Calculated properties

[PBEsol] orthorhombic Cr-Au compound Cr3Au5 [Cmmm], Mo-for-Cr substitution (next to 8 Au and 4 Cr), 1 in 12 (remark: not the ground state; doubtful): substitutional energy = -0.21 eV
[BEEF-vdW] tetragonal Pd-Tl compound PdTl2 [I4/mcm]: D(E) averaged from about 0.4 eV below to about 0.4 eV above EF = 0.425 states/eV per atom
[PBEsol] tetragonal V-Rh-Ga compound VRh2Ga [I4/mmm]: lowest zone-center optical phonon frequency (negative if imaginary) = 139.2 cm-1
[r2SCAN] tetragonal Mg-Ti-Pd compound Mg2TiPd9 [P4/mmm], Sc-for-Ti substitution, 1 in 4: unit-cell edge length a = 3.925 angstrom, lattice constant c = 11.79 angstrom, mean distance between the dopant and its 12 nearest neighbours = 2.786 angstrom, ΔV/V (per-atom volumes) = 0.524 %
[r²SCAN+D3(BJ)-ATM+SOC] monoclinic ordered InP0.5Sb0.5(100) surface [C2], 17.5 Å film: ionization energy = 4.88 eV
[AM05] pyrite-type PbO2 [Pa-3], Al substituting for Pb, 1 in 16 (remark: doubtful: it includes the strain energy of another functional's geometry): substitutional energy = -2.95 eV
[TM] monoclinic Au-Cu compound Au5Cu2 [C2/c] (remark: doubtful: it includes the strain energy of another functional's geometry): enthalpy of formation = 0.01 eV per atom
[HSE06] Cs2NaFeH6 [P-3m1] (remark: doubtful: the run may have ended in a false, metastable or unconverged electronic or spin state): D(E) averaged from about 0.2 eV below to about 0.2 eV above EF = 0.470 states/eV per atom, spin polarization near EF = -100 %
[MACE-MPA-0 (machine-learned potential)] orthorhombic calcium lanthanum silicide (CaLaSi2) [Cmcm], (001) slab, 9.8 Å film: specific surface energy = 0.97 J/m2
[r²SCAN-L] tetragonal Ni-Cu compound NiCu3(100) surface [I4/mmm], 8.9 Å film: E_vac − EF = 4.69 eV
[HSE06] monoclinic ordered PbS0.2Se0.4Te0.4 [Cm], Na-for-Pb substitution (next to 2 S, 1 Se and 3 Te), 1 in 15 (remark: doubtful: the cells may differ in a second way, such as a distortion that only some of them made, so their differences needn't come from the stated change): calculated largest gap near EF = 1.069 eV
[HSE06] Mg2Pb2TeSSe2 [P-1]: volume per atom = 25.5 Å³/atom
[TM] ZrTiMoPd [F-43m], neutral Mo vacancy, 32-atom cell: D(E) averaged from about 0.4 eV below to about 0.4 eV above EF = 0.713 states/eV per atom
[r²SCAN+rVV10] PdCrO4 [I41md], (110) surface, 6.7 Å film (remark: doubtful: it includes the strain energy of another functional's geometry): specific surface energy = 1.17 J/m2
[PBEsol] orthorhombic ordered In0.6Al0.4P0.8As0.2(010) surface [Imm2], 6.1 Å film: specific surface energy = 0.82 J/m2
[BEEF-vdW] UAg2Tl2Se4 [C2/m], (010) surface, 4.2 Å film: net magnetization = 0.22 μ_B/atom
[vdW-DF] cooperite (platinous sulfide): calculated largest gap near EF = 0.350 eV, calculated energy gap between occupied and unoccupied states = 0.350 eV; vs lab value: optical gap 0.8 eV (tetragonal, B17, polycrystal)
[PBEsol] Sc2Zr2Se3S3 [Pm]: calculated energy gap = 0.00 eV
[PBEsol] cubic Mg-Gd compound Mg3Gd [Fm-3m], neutral Mg monovacancy (next to 4 Gd and 4 Mg), 32-atom cell, Mg-rich (remark: not the ground state): defect formation energy = 1.06 eV
[MACE-MPA-0 (machine-learned potential)] rock-salt cadmium(II) telluride [Fm-3m]: longitudinal acoustic velocity (polycrystalline average) = 3.180 km s⁻¹, S-wave velocity of the polycrystalline material = 1.662 km s⁻¹, elastic Debye temperature θD = 180.2 K; vs lab value: CdTe (F-43m): Debye temperature 161 K (calorimetric, low-temperature heat capacity); CdTe (zincblende, F-43m): longitudinal speed of sound 3.4 km/s (300 K), transverse speed of sound 1.7 km/s (300 K)
[PBEsol] orthorhombic strontium nickel phosphide (SrNi4P2) [Cmmm], (110) slab, 14.9 Å film: E_vac − EF = 4.43 eV
[PBEsol] monoclinic Y-Co-Ir-Rh compound Y2CoIr2Rh [C2/m]: theoretical density = 12.05 g/cc, mean NN distance = 2.697 angstrom, unit-cell edge length a = 8.753 angstrom, lattice constant b = 5.291 angstrom, lattice constant c = 5.134 angstrom, lattice angle β of the conventional cell = 122.9 degrees
[SevenNet-l3i5 (machine-learned potential)] rhombohedral ordered Hf0.75Ti0.25S2 [R-3m], Nb-for-Hf substitution, 1 in 12 (remark: doubtful: it includes the strain energy of another functional's geometry): substitutional energy = 2.01 eV
[HSE06] cubic Pt-Ag compound PtAg3 [Pm-3m], Al-for-Pt substitution, 1 in 8: D(E) averaged from about 0.4 eV below to about 0.4 eV above EF = 0.209 states/eV per atom
[HSE06] trigonal Ge2Si5C [P3m1], Ga-for-Si substitution (site 3 of 5), 20% Ga: D(E) averaged from about 0.4 eV below to about 0.4 eV above EF = 0.117 states/eV per atom
[PBEsol] monoclinic FeSc2SiGe [C2/m]: enthalpy of formation = -0.85 eV per atom
[r2SCAN] hcp aluminium(10-11) surface [P6_3/mmc], 10.9 Å film: D(E) averaged from about 0.2 eV below to about 0.2 eV above EF = 0.452 states/eV per atom
[SG4] Cu3Ni3Sb2 [Fmmm]: volume per atom = 13.2 Å³/atom
[r²SCAN+rVV10] TiVMo2O6 [R3] (remark: doubtful): largest on-site spin moment = 1.699 Bohr magnetons
[PBEsol] monoclinic ordered Zr0.5Ti0.5AsTe0.25Se0.75 [C2]: enthalpy of formation = -0.99 eV per atom
[r2SCAN] Ba7Al10 [R-3m], Ge substituting for Al (site 2 of 3), 1 in 20: unit-cell edge length a = 6.043 angstrom, lattice constant c = 49.25 angstrom, mean distance between the dopant and its 3 nearest neighbours = 2.686 angstrom, ΔV/V (per-atom volumes) = -0.779 %
[r2SCAN] monoclinic Ni2PtPdFe4Mn4 [Cm]: calculated energy gap = 0.00 eV